C12H14Ru in P212121, at 4.5 GPa / rVV10 / atomic volume 7.2 Å^3/atom; vs measured: C12H14Ru (P212121) at ambient pressure: volume = 8.68 Å³/atom (100 K, diffraction)
CdAsP in C2 / DFT (LDA) / atomic volume 22.4 Å^3/atom
rutile NbO2 in P42/mnm / hybrid DFT (HSE06) / atomic volume 11.6 Å^3/atom; vs measured: NbO2 (I41/a): volume = 11.69 Å³/atom (diffraction)
Ir2Rb3CsSb4 in Amm2 / DFT (r2SCAN) / atomic volume 39.3 Å^3/atom
cubic perovskite ScLaO3 in Pm-3m / DFT-PBEsol / atomic volume 13.1 Å^3/atom; vs measured: ScLaO3 (Pnma): volume = 13.31 Å³/atom (diffraction)
C14H8Se2 in Pbca, at 4 GPa / PET-OMat-S+D3(BJ) (machine-learned potential) (remark: doubtful: it relaxed to a cell whose proportions differ from the given one's by over 8%) / atomic volume 9.4 Å^3/atom; vs measured: C14H8Se2 (Pbca) at ambient pressure: volume = 11.95 Å³/atom (293 K, diffraction)
Cu2Fe3Ho in P6/mmm / DFT-PBEsol / atomic volume 13.7 Å^3/atom
Au3MnTi4 in P4/mmm / DFT (r2SCAN) / atomic volume 16.0 Å^3/atom
Mg3Ag2CuY3 in P-62m / PET-MAD-S 1.6 (machine-learned potential) / atomic volume 22.9 Å^3/atom
AlAg2Ti in Fm-3m / DFT (r2SCAN) / atomic volume 16.4 Å^3/atom
ZnRhLa in P-62m / DFT-PBEsol / atomic volume 20.0 Å^3/atom
GaKFr2Cl6 in Fm-3m / hybrid DFT (HSE06) / atomic volume 32.0 Å^3/atom